Simulation summary

| crystal | space group | theory | average volume per atom [Å³ per atom] | lab value |
|---|---|---|---|---|
| EuNbO2N | Pmc21 | r²SCAN | 13 | - |
| MoSi2 | F222 | GGA-PBE | 14 | MoSi2 (I4/mmm): volume = 13.42 Å³/atom (diffraction) |
| NaPd2O4 | Pm | GGA-PBEsol | 13 | - |
| Hf2IrTe2 | R-3m | r2SCAN+rVV10 | 26 | - |